Q: What does DFT (r2SCAN) give for CoAuSe2 [R-3m] (remark: has imaginary modes; without LO-TO splitting)?
A: The highest zone-center phonon is 321 cm⁻¹.

Q: What does r2SCAN+rVV10 give for AsP [R-3m] (remark: without LO-TO splitting)?
A: The highest zone-center phonon is 381 cm⁻¹.

Q: What does DFT (r2SCAN) give for Sr2PtTiO6 [I4/m] (remark: has imaginary modes; without LO-TO splitting)?
A: The highest zone-center phonon is 806 cm⁻¹.

Q: What does r2SCAN+rVV10 give for Sn3SeS3 [P2_1/m] (remark: without LO-TO splitting)?
A: The highest zone-center phonon is 312 cm⁻¹.

Task: estimate the DFT (r2SCAN) result for LuTaO4 [P2_1/c] (remark: without LO-TO splitting).
Answer: highest zone-center phonon 869 cm⁻¹

Q: What does DFT (r2SCAN) give for TiPd4Al5 [P4/mmm] (remark: without LO-TO splitting)?
A: The highest zone-center phonon is 323 cm⁻¹.

Q: What does DFT (r2SCAN) give for LaGaF6 [R-3m] (remark: has imaginary modes; without LO-TO splitting)?
A: The highest zone-center phonon is 604 cm⁻¹.

Q: What does DFT (r2SCAN) give for HfS2 [Fd-3m] (remark: without LO-TO splitting)?
A: The highest zone-center phonon is 335 cm⁻¹.
Experiment gives HfS2 (P-3m1) a highest zone-centre phonon of 338 cm⁻¹ (Raman at room temperature).

Q: What does PBEsol+U give for Ba2CaReO6 [P-1] (remark: without LO-TO splitting)?
A: The highest zone-center phonon is 798 cm⁻¹.

Task: estimate the r2SCAN+U result for ZnFeP2O7 [P-1] (remark: without LO-TO splitting).
Answer: highest zone-center phonon 1162 cm⁻¹

Q: What does r2SCAN+rVV10 give for ZnInGaTe4 [I-4] (remark: without LO-TO splitting)?
A: The highest zone-center phonon is 206 cm⁻¹.

Task: estimate the DFT (r2SCAN) result for AgMgPO4 [I-4] (remark: without LO-TO splitting).
Answer: highest zone-center phonon 1037 cm⁻¹